Relaxed structures from a DFT study of interstitial F in SrBi2Ta2O9 (Cmc21)

They can include metastable forms and reference structures, such as a clean host or a free molecule. Learned potentials proposed many of the starting structures, and made any amorphous part.

A periodic cell (Bi36FO162Sr18Ta36, charge -1), relaxed in r2SCAN:
253
Lattice="12.5713 8.3291 0 12.5713 -8.3291 0 0 0 -16.6749" pbc="T T T"
Bi 7.525 -1.215 -16.318
Bi 17.576 -1.235 -16.297
Bi 20.104 1.547 -16.331
Bi 5.025 1.564 -16.302
Bi 7.535 4.332 -16.313
Bi 17.602 4.353 -16.299
O 10.45 -2.714 -15.51
O 14.686 -2.702 -15.518
O 2.181 0.087 -15.515
O 23.013 0.069 -15.512
O 10.463 2.837 -15.507
O 14.698 2.838 -15.502
O 10.882 -5.515 -15.398
O 14.272 -5.503 -15.391
O 10.882 0.04 -15.4
O 14.268 0.043 -15.393
O 10.868 5.588 -15.397
O 14.366 5.577 -15.376
O 6.3 -2.683 -15.095
O 18.854 -2.688 -15.106
O 6.266 0.09 -15.106
O 18.849 0.062 -15.091
O 6.303 2.867 -15.112
O 18.825 2.875 -15.104
O 12.588 -7.208 -14.092
O 12.568 -1.645 -14.079
O 8.624 -1.004 -14.105
O 16.511 -1.014 -14.073
O 3.955 1.79 -14.096
O 21.205 1.778 -14.05
O 12.587 3.926 -14.078
O 8.622 4.539 -14.097
O 16.555 4.518 -14.055
Ta 10.472 -6.936 -14.009
Sr 12.573 -4.162 -13.989
Ta 10.47 -1.378 -14.008
Ta 14.665 -1.381 -14.003
Ta 2.106 1.397 -14.007
Sr 12.571 1.403 -13.986
Ta 10.47 4.181 -14.016
Ta 14.7 4.166 -13.994
Sr 12.587 6.923 -13.993
Bi 7.537 -4.356 -13.546
Bi 17.608 -4.345 -13.523
Bi 5.034 -1.572 -13.514
Bi 20.105 -1.561 -13.532
Bi 7.547 1.205 -13.528
Bi 17.603 1.211 -13.543
O 10.458 -2.858 -12.735
O 14.683 -2.871 -12.744
O 2.125 -0.089 -12.738
O 23.044 -0.079 -12.724
O 10.468 2.695 -12.735
O 14.69 2.675 -12.732
O 10.901 -5.609 -12.622
O 14.266 -5.615 -12.614
O 10.878 -0.058 -12.62
O 14.256 -0.065 -12.61
O 10.879 5.495 -12.616
O 14.282 5.484 -12.605
O 6.31 -2.873 -12.323
O 18.846 -2.867 -12.329
O 6.277 -0.098 -12.328
O 18.878 -0.086 -12.331
O 6.306 2.68 -12.331
O 18.842 2.679 -12.336
O 8.633 -4.562 -11.336
O 16.523 -4.559 -11.334
O 12.578 -3.922 -11.297
O 3.955 -1.776 -11.323
O 21.199 -1.776 -11.326
O 8.625 0.997 -11.337
O 16.519 0.99 -11.323
O 12.571 1.63 -11.297
O 12.58 7.177 -11.295
Sr 12.575 -6.962 -11.212
Ta 10.477 -4.186 -11.235
Ta 14.673 -4.182 -11.233
Sr 12.566 -1.403 -11.203
Ta 10.475 1.374 -11.229
Ta 14.674 1.368 -11.226
Sr 12.571 4.149 -11.21
Ta 10.476 6.921 -11.23
Ta 14.676 6.924 -11.227
Bi 17.602 -1.207 -10.756
Bi 20.117 1.566 -10.764
Bi 17.605 4.337 -10.759
Bi 7.551 -1.211 -10.746
Bi 5.036 1.567 -10.742
Bi 7.547 4.344 -10.748
O 10.461 -2.71 -9.956
O 14.692 -2.7 -9.968
O 2.128 0.073 -9.961
O 10.456 2.846 -9.952
O 14.687 2.851 -9.956
O 23.031 0.056 -9.937
O 10.882 -5.513 -9.848
O 14.273 -5.505 -9.841
O 10.875 0.046 -9.843
O 14.26 0.051 -9.839
O 10.881 5.595 -9.84
O 14.267 5.604 -9.834
O 6.296 -2.679 -9.559
O 18.843 -2.683 -9.556
O 18.878 0.096 -9.564
O 18.85 2.87 -9.576
O 6.281 0.092 -9.549
O 6.308 2.866 -9.55
O 16.522 -0.994 -8.582
O 3.953 1.758 -8.555
O 21.206 1.782 -8.55
O 8.625 4.54 -8.559
O 12.579 -7.197 -8.539
Ta 14.673 -6.93 -8.453
O 12.582 -1.632 -8.528
Ta 14.679 -1.375 -8.457
O 8.627 -1.017 -8.546
O 12.571 3.916 -8.52
Ta 14.673 4.176 -8.451
O 16.517 4.556 -8.547
Ta 10.478 -6.928 -8.45
Sr 12.58 -4.151 -8.437
Ta 10.476 -1.388 -8.442
Sr 12.571 1.394 -8.429
Ta 10.472 4.177 -8.447
Sr 12.566 6.949 -8.426
Bi 7.546 -4.314 -7.991
Bi 17.605 -4.34 -7.957
Bi 5.036 -1.551 -7.98
Bi 20.103 -1.561 -7.976
Bi 7.545 1.22 -7.961
Bi 17.605 1.22 -7.982
O 14.72 -2.858 -7.198
O 10.493 -2.846 -7.17
O 2.098 -0.081 -7.179
O 10.46 2.701 -7.171
O 14.686 2.699 -7.177
O 10.915 -5.603 -7.08
O 14.278 -5.607 -7.066
O 14.28 -0.058 -7.061
O 23.034 -0.055 -7.138
O 10.882 -0.049 -7.066
O 10.871 5.505 -7.059
O 14.255 5.501 -7.061
O 18.846 -2.875 -6.776
O 6.309 -2.848 -6.776
O 6.273 -0.087 -6.774
O 18.848 -0.115 -6.809
O 6.302 2.678 -6.766
O 18.824 2.729 -6.812
O 8.656 -4.554 -5.859
O 16.534 -4.552 -5.788
O 12.6 -3.896 -5.774
O 3.952 -1.751 -5.793
O 21.191 -1.8 -5.787
O 8.629 1.002 -5.773
O 16.529 1.016 -5.776
Sr 12.592 -6.956 -5.651
Ta 10.51 -4.212 -5.657
Ta 14.684 -4.169 -5.679
Sr 12.574 -1.395 -5.654
Ta 10.478 1.371 -5.669
Ta 14.681 1.373 -5.67
O 12.577 1.626 -5.745
Ta 10.458 6.924 -5.659
Ta 14.677 6.923 -5.677
O 12.555 7.188 -5.704
Sr 12.572 4.149 -5.645
Bi 7.534 -1.206 -5.193
Bi 17.631 -1.195 -5.175
Bi 5.018 1.567 -5.169
Bi 20.156 1.642 -5.227
Bi 7.535 4.344 -5.171
Bi 17.588 4.351 -5.21
O 10.461 -2.73 -4.387
O 14.702 -2.691 -4.411
O 2.118 0.06 -4.394
O 10.478 2.838 -4.391
O 14.701 2.844 -4.396
O 11.001 -5.526 -4.318
O 14.303 -5.485 -4.29
O 10.879 0.036 -4.286
O 22.924 0.04 -4.324
O 14.272 0.052 -4.279
O 10.872 5.592 -4.281
O 14.295 5.588 -4.296
O 6.28 -2.665 -4.005
O 18.824 -2.703 -3.994
O 6.276 0.102 -3.993
O 18.905 0.117 -3.965
O 6.294 2.86 -3.975
O 18.828 2.904 -4.033
O 21.336 2.269 -3.424
O 12.57 -7.14 -3.035
O 12.577 -1.644 -2.966
O 8.629 -1.008 -2.992
O 16.521 -0.998 -2.985
O 3.927 1.761 -2.99
O 12.593 3.912 -2.975
O 8.636 4.511 -2.982
O 16.528 4.549 -2.987
Ta 14.636 -6.928 -2.898
Sr 12.571 -4.177 -2.866
Ta 10.475 -1.388 -2.892
Ta 14.676 -1.381 -2.893
Sr 12.575 1.394 -2.868
Ta 22.971 1.386 -2.859
Ta 10.48 4.172 -2.884
Ta 14.679 4.171 -2.887
Sr 12.607 6.955 -2.898
Bi 7.543 -4.313 -2.471
Bi 17.601 -4.33 -2.402
Bi 5.013 -1.564 -2.389
Bi 20.109 -1.517 -2.368
Bi 7.541 1.218 -2.411
Bi 17.604 1.213 -2.417
F 21.301 0.673 -1.758
O 10.456 -2.864 -1.613
O 14.696 -2.864 -1.624
O 2.058 -0.079 -1.607
O 23.478 -0.122 -1.579
O 10.471 2.685 -1.619
O 14.695 2.694 -1.613
O 10.862 -5.625 -1.504
O 14.259 -5.613 -1.496
O 10.883 -0.065 -1.502
O 14.269 -0.062 -1.498
O 10.921 5.478 -1.496
O 14.284 5.501 -1.502
O 18.885 2.656 -1.254
O 18.829 -2.877 -1.182
O 6.279 -2.838 -1.177
O 6.268 -0.08 -1.214
O 18.809 -0.127 -1.182
O 6.304 2.686 -1.207
O 21.241 -1.767 -0.265
O 8.627 -4.576 -0.203
O 16.513 -4.565 -0.207
O 12.572 -3.93 -0.185
O 3.969 -1.77 -0.212
O 8.629 1.001 -0.217
O 16.519 0.999 -0.201
O 12.577 1.628 -0.18
Sr 12.571 -6.989 -0.103
Ta 10.462 -4.186 -0.107
Ta 14.665 -4.185 -0.11
Sr 12.572 -1.409 -0.091
Ta 10.477 1.369 -0.113
Ta 14.675 1.369 -0.108
Sr 12.597 4.158 -0.071
Ta 10.515 6.936 -0.134
Ta 14.68 6.928 -0.095
O 12.641 7.098 -0.009

A periodic cell (Bi36FO162Sr18Ta36, charge +1), relaxed in r2SCAN:
253
Lattice="12.5713 8.3291 0 12.5713 -8.3291 0 0 0 -16.6749" pbc="T T T"
Bi 5.036 1.581 -16.358
Bi 7.557 -1.212 -16.308
Bi 17.608 -1.196 -16.302
Bi 20.123 1.577 -16.309
Bi 17.618 4.34 -16.318
Bi 7.561 4.356 -16.286
O 10.454 -2.707 -15.518
O 14.692 -2.716 -15.524
O 2.106 0.065 -15.517
O 22.986 0.084 -15.508
O 10.452 2.84 -15.506
O 14.68 2.852 -15.518
O 10.867 -5.505 -15.399
O 14.263 -5.52 -15.417
O 10.87 0.042 -15.401
O 14.27 0.045 -15.403
O 10.801 5.586 -15.378
O 14.256 5.585 -15.373
O 6.299 -2.68 -15.111
O 18.849 -2.674 -15.104
O 6.287 0.086 -15.107
O 18.879 0.103 -15.107
O 6.312 2.878 -15.125
O 18.841 2.878 -15.117
O 12.556 -7.193 -14.083
O 12.577 -1.639 -14.084
O 8.626 -1.009 -14.085
O 16.524 -1.002 -14.121
O 3.942 1.78 -14.092
O 21.183 1.79 -14.1
O 12.559 3.918 -14.067
O 8.597 4.522 -14.082
O 16.518 4.548 -14.107
Ta 10.458 -6.926 -14.001
Ta 14.675 -6.931 -14.012
Sr 12.573 -4.162 -13.993
Ta 10.472 -1.379 -14.009
Ta 14.675 -1.38 -14.016
Sr 12.565 1.394 -13.993
Ta 10.454 4.163 -13.993
Ta 14.676 4.173 -14.003
Sr 12.548 6.939 -13.974
Bi 7.543 1.211 -13.552
Bi 7.54 -4.331 -13.531
Bi 17.607 -4.349 -13.543
Bi 5.039 -1.55 -13.545
Bi 20.112 -1.559 -13.526
Bi 17.607 1.219 -13.535
O 14.697 2.682 -12.751
O 10.465 -2.858 -12.735
O 14.69 -2.861 -12.743
O 2.109 -0.085 -12.74
O 23.011 -0.08 -12.73
O 10.442 2.682 -12.727
O 10.871 -5.606 -12.616
O 14.262 -5.609 -12.621
O 10.881 -0.06 -12.618
O 14.275 -0.062 -12.62
O 10.854 5.49 -12.607
O 14.269 5.486 -12.607
O 6.299 -2.857 -12.333
O 18.843 -2.864 -12.328
O 6.274 -0.087 -12.337
O 18.877 -0.082 -12.335
O 6.303 2.678 -12.345
O 18.839 2.693 -12.333
O 16.523 -4.561 -11.331
O 8.616 -4.541 -11.329
O 12.574 -3.931 -11.292
O 3.949 -1.77 -11.327
O 21.185 -1.773 -11.315
O 8.63 0.985 -11.312
O 16.516 0.993 -11.327
Ta 14.672 1.396 -11.254
O 12.577 1.637 -11.313
O 12.565 7.18 -11.299
Sr 12.572 -6.954 -11.212
Ta 10.466 -4.179 -11.237
Ta 14.678 -4.181 -11.235
Sr 12.566 -1.411 -11.231
Ta 10.473 1.366 -11.227
Sr 12.564 4.16 -11.204
Ta 10.465 6.927 -11.226
Ta 14.673 6.928 -11.232
Bi 7.546 -1.216 -10.779
Bi 17.611 -1.206 -10.768
Bi 5.037 1.559 -10.774
Bi 20.114 1.574 -10.755
Bi 7.557 4.349 -10.78
Bi 17.598 4.354 -10.76
O 14.695 -2.687 -9.969
O 2.112 0.08 -9.956
O 14.692 2.857 -9.966
O 10.467 -2.71 -9.95
O 14.242 0.067 -9.852
O 23.021 0.07 -9.947
O 10.467 2.843 -9.948
O 10.864 -5.509 -9.846
O 14.277 -5.494 -9.828
O 10.9 0.04 -9.839
O 10.874 5.604 -9.838
O 14.27 5.609 -9.834
O 6.306 -2.685 -9.556
O 18.845 -2.7 -9.552
O 6.286 0.092 -9.572
O 18.878 0.093 -9.558
O 6.31 2.873 -9.583
O 18.839 2.873 -9.554
O 8.634 -1.005 -8.555
O 16.52 -0.965 -8.583
O 8.625 4.555 -8.557
O 16.523 4.559 -8.554
O 12.572 -7.175 -8.521
Ta 10.463 -6.928 -8.457
Ta 14.681 -6.928 -8.451
Sr 12.548 -4.164 -8.466
O 12.59 -1.65 -8.509
Ta 10.483 -1.375 -8.455
Ta 14.669 -1.31 -8.515
O 3.956 1.771 -8.545
O 21.189 1.772 -8.547
O 12.578 3.932 -8.517
Ta 10.47 4.183 -8.452
Ta 14.676 4.183 -8.45
Sr 12.562 1.42 -8.427
Sr 12.576 6.954 -8.43
Bi 7.528 -4.326 -7.988
Bi 17.65 -4.317 -8.047
Bi 5.034 -1.565 -7.984
Bi 20.116 -1.551 -7.973
Bi 7.581 1.19 -8.018
Bi 17.608 1.227 -7.982
O 10.484 -2.85 -7.168
O 14.772 -2.845 -7.22
O 2.107 -0.079 -7.177
O 23.046 -0.061 -7.162
O 10.463 2.707 -7.175
O 14.69 2.69 -7.19
O 10.871 -5.594 -7.067
O 14.273 -0.063 -7.067
O 10.876 -0.048 -7.068
O 10.875 5.509 -7.062
O 14.269 -5.62 -7.03
O 14.282 5.498 -7.046
O 6.3 -2.86 -6.782
O 18.846 -2.858 -6.783
O 6.292 -0.079 -6.802
O 18.88 -0.071 -6.776
O 6.345 2.708 -6.832
O 18.846 2.696 -6.775
O 8.624 -4.526 -5.763
Ta 14.686 -4.072 -5.802
O 3.956 -1.765 -5.772
O 21.189 -1.747 -5.783
O 8.621 1.005 -5.79
O 16.523 1.003 -5.776
Sr 12.539 -6.972 -5.693
O 16.488 -4.612 -5.726
Ta 10.461 -4.18 -5.679
O 12.622 -3.934 -5.74
Ta 2.11 -1.399 -5.667
Sr 12.547 -1.378 -5.651
Ta 10.466 1.38 -5.676
Ta 14.675 1.378 -5.674
O 12.574 1.623 -5.747
Ta 10.468 6.925 -5.673
O 12.58 7.18 -5.72
Sr 12.573 4.156 -5.644
Bi 5.092 1.585 -5.344
Bi 7.546 -1.208 -5.191
Bi 17.604 -1.191 -5.197
Bi 20.094 1.57 -5.205
Bi 17.602 4.347 -5.182
Bi 7.561 4.359 -5.198
O 10.49 -2.711 -4.399
O 14.693 -2.744 -4.393
O 2.164 0.126 -4.411
O 23.035 0.064 -4.383
O 10.447 2.844 -4.396
O 14.672 2.855 -4.407
O 10.872 -5.511 -4.287
F 14.188 -5.501 -4.282
O 14.277 0.038 -4.294
O 10.87 0.051 -4.287
O 10.846 5.59 -4.291
O 14.283 5.629 -4.257
O 6.319 -2.689 -3.998
O 18.865 -2.665 -3.985
O 6.263 0.104 -4
O 18.868 0.106 -4.002
O 6.307 2.885 -4.042
O 18.842 2.87 -3.991
O 3.855 2.071 -3.236
O 12.603 -7.187 -3.024
O 12.578 -1.625 -2.973
O 8.624 -1.018 -3.018
O 16.525 -1.018 -3
O 21.183 1.741 -2.963
O 12.56 3.934 -2.971
O 8.608 4.539 -2.998
O 16.519 4.524 -2.998
Sr 12.543 -4.128 -2.864
Ta 10.47 -1.374 -2.894
Ta 14.674 -1.376 -2.893
Sr 12.575 1.4 -2.871
Ta 23.013 1.403 -2.895
Ta 10.456 4.167 -2.889
Ta 14.675 4.174 -2.883
Sr 12.512 6.897 -2.86
Ta 2.009 1.267 -2.801
Bi 17.676 -4.208 -2.461
Bi 7.536 -4.317 -2.408
Bi 5.058 -1.521 -2.425
Bi 20.151 -1.519 -2.391
Bi 7.538 1.232 -2.43
Bi 17.603 1.23 -2.407
O 3.949 1.012 -2.221
O 10.462 -2.862 -1.63
O 14.679 -2.865 -1.631
O 1.81 -0.178 -1.58
O 23.077 -0.072 -1.612
O 10.456 2.692 -1.618
O 14.687 2.675 -1.635
O 10.897 -5.619 -1.514
O 14.249 -5.619 -1.54
O 10.87 -0.06 -1.504
O 14.279 -0.066 -1.504
O 10.842 5.493 -1.498
O 14.253 5.458 -1.466
O 6.286 2.696 -1.268
O 6.318 -2.861 -1.203
O 18.876 -2.83 -1.202
O 6.32 -0.106 -1.212
O 18.884 -0.069 -1.218
O 18.834 2.704 -1.21
O 8.632 -4.56 -0.231
O 16.516 -4.568 -0.237
O 12.569 -3.928 -0.192
O 3.928 -1.725 -0.239
O 21.174 -1.749 -0.221
O 8.62 1.012 -0.215
O 16.524 1.008 -0.212
O 12.572 1.622 -0.189
Sr 12.543 -6.984 -0.057
Ta 10.479 -4.181 -0.115
Ta 14.677 -4.187 -0.125
Sr 12.573 -1.402 -0.091
Ta 10.466 1.369 -0.111
Ta 14.671 1.377 -0.113
Sr 12.537 4.144 -0.074
Ta 10.467 6.927 -0.09
Ta 14.652 6.886 -0.075
O 12.515 7.114 -0.072

A periodic cell (Bi36FO162Sr18Ta36, charge +3), relaxed in r2SCAN:
253
Lattice="12.5713 8.3291 0 12.5713 -8.3291 0 0 0 -16.6749" pbc="T T T"
Bi 7.53 -1.17 -16.465
Bi 20.051 1.633 -16.362
Bi 7.573 4.543 -16.436
Bi 17.568 -1.145 -16.312
Bi 17.597 4.457 -16.302
O 6.949 1.779 -15.553
O 10.465 -2.71 -15.511
O 14.751 -2.694 -15.539
O 2.159 0.076 -15.515
O 22.979 0.069 -15.494
O 10.448 2.825 -15.526
O 14.726 2.866 -15.521
O 10.838 -5.523 -15.407
O 14.412 -5.513 -15.394
O 10.873 0.043 -15.422
O 14.304 0.061 -15.419
O 5.921 2.762 -15.389
O 10.854 5.584 -15.412
O 14.259 5.609 -15.412
O 18.832 -2.663 -15.16
O 6.237 -2.46 -15.168
O 6.399 0.433 -15.198
O 18.862 0.147 -15.134
O 18.834 2.962 -15.123
O 8.597 4.549 -14.168
O 12.6 -7.193 -14.125
O 12.61 -1.611 -14.104
O 8.631 -1.011 -14.067
O 16.547 -0.979 -14.142
O 12.572 3.913 -14.078
O 16.512 4.65 -14.098
Ta 14.515 -6.965 -14.023
Sr 12.567 -4.131 -14.019
Ta 10.476 -1.369 -14.029
Ta 14.691 -1.368 -14.026
Sr 12.586 1.389 -14.014
Ta 22.953 1.42 -14.013
O 21.139 1.787 -14.022
Ta 10.432 4.154 -14.028
Ta 14.66 4.184 -14.017
Sr 12.53 6.904 -13.99
F 3.928 1.651 -13.839
Bi 7.542 -4.315 -13.5
Bi 20.101 -1.553 -13.545
Bi 17.61 1.231 -13.534
Bi 17.597 -4.321 -13.391
Bi 4.95 -1.584 -13.423
Bi 7.776 1.116 -13.23
O 14.711 -2.855 -12.764
O 10.521 -2.852 -12.749
O 2.08 -0.095 -12.748
O 23.058 -0.06 -12.742
O 10.388 2.683 -12.74
O 14.722 2.704 -12.746
O 10.907 -5.607 -12.642
O 14.257 -5.61 -12.635
O 10.874 -0.044 -12.631
O 14.309 -0.043 -12.627
O 10.841 5.489 -12.633
O 14.253 5.496 -12.622
O 6.35 2.665 -12.357
O 6.255 -2.9 -12.327
O 18.83 -2.859 -12.341
O 6.315 -0.132 -12.254
O 18.875 -0.085 -12.343
O 18.854 2.688 -12.324
O 8.634 -4.523 -11.374
O 16.545 -4.534 -11.394
O 3.933 -1.783 -11.355
O 21.178 -1.749 -11.354
O 12.606 -3.925 -11.3
O 16.555 1.028 -11.304
O 12.575 1.648 -11.338
O 12.568 7.173 -11.305
Sr 12.557 -6.953 -11.184
Ta 10.485 -4.171 -11.249
Ta 14.66 -4.175 -11.246
Sr 12.596 -1.401 -11.233
O 8.669 0.962 -11.198
Ta 10.565 1.382 -11.204
Ta 14.713 1.384 -11.239
Sr 12.572 4.174 -11.216
Ta 10.459 6.929 -11.242
Ta 14.638 6.928 -11.23
Bi 20.123 1.543 -10.763
Bi 7.569 -1.307 -10.683
Bi 17.605 -1.208 -10.748
Bi 5.072 1.512 -10.73
Bi 7.591 4.348 -10.719
Bi 17.587 4.284 -10.735
O 10.469 -2.696 -9.975
O 14.72 -2.694 -9.984
O 2.115 0.074 -9.965
O 23.024 0.078 -9.964
O 10.498 2.864 -9.962
O 14.685 2.859 -9.963
O 10.872 -5.493 -9.857
O 14.319 -5.496 -9.851
O 14.273 0.061 -9.858
O 10.866 5.615 -9.851
O 10.935 0.052 -9.833
O 14.27 5.606 -9.841
O 18.858 -2.683 -9.57
O 18.89 0.086 -9.561
O 6.346 2.848 -9.578
O 18.852 2.848 -9.556
O 6.286 -2.721 -9.547
O 6.298 0.056 -9.527
O 8.651 -1.021 -8.552
O 16.539 -0.997 -8.568
O 3.98 1.745 -8.554
O 8.632 4.539 -8.579
O 12.582 -7.164 -8.542
Ta 10.475 -6.92 -8.461
O 12.595 -1.646 -8.539
Ta 10.518 -1.38 -8.454
Ta 14.686 -1.366 -8.471
Ta 2.125 1.403 -8.457
O 21.196 1.779 -8.549
O 12.579 3.937 -8.517
Ta 14.675 4.188 -8.453
O 16.529 4.556 -8.546
Sr 12.591 -4.167 -8.433
Sr 12.609 1.412 -8.415
Ta 10.494 4.188 -8.447
Sr 12.573 6.966 -8.43
Bi 7.561 -4.344 -7.982
Bi 17.623 -4.324 -8.008
Bi 5.019 -1.577 -7.966
Bi 20.127 -1.542 -7.99
Bi 7.595 1.195 -8.026
Bi 17.612 1.222 -8
O 10.502 -2.852 -7.179
O 14.692 -2.851 -7.199
O 2.121 -0.069 -7.181
O 23.044 -0.062 -7.18
O 10.467 2.705 -7.186
O 14.708 2.703 -7.188
O 10.882 -5.596 -7.074
O 14.293 -5.605 -7.072
O 14.295 -0.05 -7.076
O 10.901 -0.049 -7.074
O 10.877 5.514 -7.067
O 14.282 5.511 -7.064
O 6.317 -2.857 -6.782
O 18.869 -2.877 -6.812
O 6.286 -0.061 -6.775
O 18.889 -0.077 -6.792
O 6.328 2.662 -6.842
O 18.843 2.701 -6.783
O 8.629 -4.546 -5.788
O 16.558 -4.529 -5.842
O 3.965 -1.76 -5.785
O 21.199 -1.759 -5.785
O 8.645 0.992 -5.777
O 16.546 0.991 -5.78
O 12.601 1.64 -5.751
Sr 12.581 -6.93 -5.672
Ta 10.481 -4.176 -5.68
Ta 14.713 -4.162 -5.698
O 12.601 -3.95 -5.712
Ta 2.112 -1.39 -5.676
Sr 12.599 -1.406 -5.667
Ta 10.491 1.378 -5.683
Ta 14.691 1.387 -5.683
Sr 12.586 4.166 -5.654
Ta 10.48 6.945 -5.677
O 12.582 7.204 -5.734
Bi 5.122 1.538 -5.354
Bi 7.602 4.364 -5.263
Bi 7.586 -1.208 -5.222
Bi 17.584 -1.165 -5.24
Bi 20.122 1.583 -5.225
Bi 17.611 4.335 -5.236
O 10.46 -2.708 -4.4
O 14.746 -2.698 -4.42
O 2.158 0.083 -4.387
O 23.011 0.075 -4.386
O 10.478 2.852 -4.408
O 14.729 2.862 -4.406
O 10.861 -5.509 -4.293
O 14.375 -5.504 -4.277
O 10.899 0.054 -4.302
O 14.298 0.06 -4.3
O 10.881 5.609 -4.301
O 14.288 5.621 -4.29
O 6.307 0.106 -4.053
O 6.29 2.91 -4.122
O 6.323 -2.693 -4.022
O 18.894 -2.657 -4.05
O 18.884 0.088 -4.008
O 18.84 2.87 -4.018
O 12.567 -7.175 -2.99
O 12.6 -1.639 -3.035
O 8.659 -0.977 -2.995
O 16.547 -1.02 -3.012
O 21.176 1.782 -2.988
O 12.601 3.942 -2.993
O 8.633 4.546 -3.022
O 16.533 4.602 -2.989
Ta 10.447 -6.914 -2.902
Ta 14.624 -6.923 -2.902
Sr 12.573 -4.146 -2.915
Ta 10.517 -1.359 -2.91
Ta 14.686 -1.358 -2.917
Sr 12.604 1.42 -2.903
Ta 10.476 4.191 -2.913
Ta 14.677 4.193 -2.903
Sr 12.568 6.951 -2.892
Bi 17.654 -4.168 -2.65
O 3.937 1.707 -2.642
Bi 7.534 -4.318 -2.462
Bi 5.021 -1.588 -2.526
Bi 20.115 -1.458 -2.514
Bi 7.606 1.237 -2.522
Bi 17.596 1.243 -2.434
O 10.524 -2.832 -1.608
O 14.631 -2.83 -1.629
O 2.014 -0.064 -1.598
O 23.009 -0.051 -1.6
O 10.514 2.725 -1.628
O 14.708 2.717 -1.629
O 10.877 -5.583 -1.518
O 14.187 -5.601 -1.502
O 10.99 -0.051 -1.542
O 14.294 -0.038 -1.525
O 10.879 5.522 -1.523
O 14.25 5.512 -1.507
O 6.248 2.726 -1.437
O 18.854 -2.808 -1.332
O 6.269 -0.032 -1.301
O 6.333 -2.794 -1.249
O 18.906 -0.033 -1.238
O 18.818 2.737 -1.244
O 16.487 -4.57 -0.431
O 8.722 0.903 -0.436
Bi 4.678 1.643 -0.441
O 3.938 -1.727 -0.294
O 8.612 -4.495 -0.242
Ta 14.641 -4.154 -0.151
O 21.189 -1.845 -0.211
O 16.546 1.012 -0.239
Ta 10.519 1.369 -0.156
O 12.604 1.638 -0.18
Sr 12.538 -6.944 -0.131
Ta 10.454 -4.168 -0.128
O 12.597 -3.948 -0.105
Sr 12.601 -1.397 -0.105
Ta 14.692 1.392 -0.129
Sr 12.565 4.154 -0.107
Ta 10.498 6.933 -0.114
Ta 14.672 6.924 -0.127
O 12.529 7.191 -0.142
